Computed values

| compound | space group | theory | result | lab value |
|---|---|---|---|---|
| Cu2ZrSeS2 | Cm | HSE06 | density 5.011 g/cm³; mean distance to the nearest neighbour 2.356 Å; lattice constant a 18.68 Å; lattice constant b 3.809 Å; lattice constant c 6.764 Å; β of the conventional cell 95.46 ° | - |
| BePbZn2S4 | I-42m | HSE06 | density 4.692 g/cm³; mean distance to the nearest neighbour 2.270 Å; lattice constant a 5.811 Å; lattice constant c 9.959 Å; mean distance from the Pb site to its 4 nearest neighbours 2.808 Å | - |
| IrPd | P-6m2 | r2SCAN | density 16.99 g/cm³; mean distance to the nearest neighbour 2.731 Å; lattice constant a 2.731 Å; lattice constant c 4.519 Å; mean distance from the Ir site to its 12 nearest neighbours 2.743 Å | - |
| Ga2Ge2O7 | C2/m | r2SCAN | density 5.327 g/cm³; mean distance to the nearest neighbour 1.783 Å; lattice constant a 6.114 Å; lattice constant b 8.453 Å; lattice constant c 4.888 Å; β of the conventional cell 101.8 ° | - |
| Pt3TeO2Se3 | Cm | r2SCAN+rVV10 | density 9.508 g/cm³; mean distance to the nearest neighbour 2.293 Å; lattice constant a 12.43 Å; lattice constant b 3.576 Å; lattice constant c 7.801 Å; β of the conventional cell 98.46 ° | - |
| BaCd2Ge2 | I4/mmm | PBEsol | density 6.941 g/cm³; mean distance to the nearest neighbour 2.838 Å; lattice constant a 4.647 Å; lattice constant c 11.24 Å; mean distance from the Cd site to its 4 nearest neighbours 2.786 Å | a = 4.678, c = 11.44 Å (298 K, diffraction) |
| BeCd2S3 | P3m1 | r2SCAN | density 4.238 g/cm³; mean distance to the nearest neighbour 2.320 Å; lattice constant a 3.895 Å; lattice constant c 19.68 Å; mean distance from the S site to its first shell of neighbours 2.395 Å | - |
| NiAu2In4 | R-3m | r2SCAN | density 10.10 g/cm³; mean distance to the nearest neighbour 2.664 Å; lattice constant a 4.281 Å; lattice constant c 28.34 Å; mean distance from the Ni site to its 8 nearest neighbours 2.665 Å | - |